Computed values

compound & symmetry & system & theory & remark & result & lab value \\
\hline
tetragonal Hg$_{3}$PbS$_{4}$ & I-42m & - & hybrid DFT (HSE06) & - & V/N 28.1 A^3/atom & - \\
monoclinic HfLuGe$_{4}$ & Pm & - & DFT-PBEsol & doubtful: it relaxed to a cell whose proportions differ from the given one's by over 8% & E$_{f}$ -0.61 eV/atom & - \\
cotunnite HfO2 & Pnma & +1.2% biaxial strain in the (001) plane & hybrid DFT (HSE06) & - & V/N 10.0 A^3/atom & unstrained HfO2 (P21/c): volume 11.53 Å³/atom (diffraction) \\
TiNiPd2 & P4/mmm & - & DFT-PBEsol & - & θ$_{D}$^el 449.4 K & - \\